- LaBr2Cl [P21/m]: r2SCAN+rVV10 volume 29.2 Å³/atom
- RbPaAs2 [R-3m]: r2SCAN+rVV10 volume 31.0 Å³/atom
- Sb2OS2 [P4/nmm]: r2SCAN+rVV10 volume 19.9 Å³/atom [measured: Sb2OS2 (P-1): volume 21.36 Å³/atom (diffraction)]
- NaHgBi [F-43m]: r2SCAN+rVV10 volume 29.4 Å³/atom
- CePu4Co3 [P4/mbm]: r²SCAN volume 20.2 Å³/atom [measured: CePu4Co3 (I4/mcm): volume 19.37 Å³/atom (diffraction)]
- Pr3Fe5O12 [Ia-3d]: r2SCAN+U volume 12.8 Å³/atom [measured: volume 12.71 Å³/atom (293 K, diffraction)]
- Ti2CuGa3 [Cm]: r²SCAN volume 14.9 Å³/atom
- YZr2Al [Cmcm]: r²SCAN volume 24.6 Å³/atom
- KAsS3 [P21]: r2SCAN+rVV10 volume 26.0 Å³/atom
- Ag2PbThBr8 [P-1]: r2SCAN+rVV10 volume 32.3 Å³/atom
- CsNa2WBr8 [P-1]: r2SCAN+U+rVV10 volume 34.6 Å³/atom
- Na2Ca2US6 [C2/m]: r2SCAN+rVV10 volume 24.2 Å³/atom
- C14H20CoCuN4O12 [P-1]: r2SCAN+rVV10 volume 8.9 Å³/atom
- ErWO4Cl [C2/m]: r²SCAN volume 17.0 Å³/atom
- BaCa2Pt7B2 [R-3m]: r²SCAN volume 17.2 Å³/atom
- Zr6Fe2Ag [Immm]: r²SCAN volume 20.0 Å³/atom
- CsYMgSe3 [Cmcm]: r2SCAN+rVV10 volume 30.9 Å³/atom
- Na2MnHf2Te6 [C2/m]: r2SCAN+rVV10 volume 29.9 Å³/atom
- MgCoIrGa [F-43m]: r²SCAN volume 13.6 Å³/atom
- C12H14N2O4Zn [P-1]: r2SCAN+rVV10 volume 9.4 Å³/atom
- AuSnSb2 [Cmmm]: r2SCAN+rVV10 volume 25.4 Å³/atom
- SrCa2Pt2 [Cmc21]: r²SCAN volume 26.9 Å³/atom
- K9Fe2S7 [P213]: r2SCAN+rVV10 volume 27.4 Å³/atom
- CaPdSb [Pnma]: r²SCAN volume 22.6 Å³/atom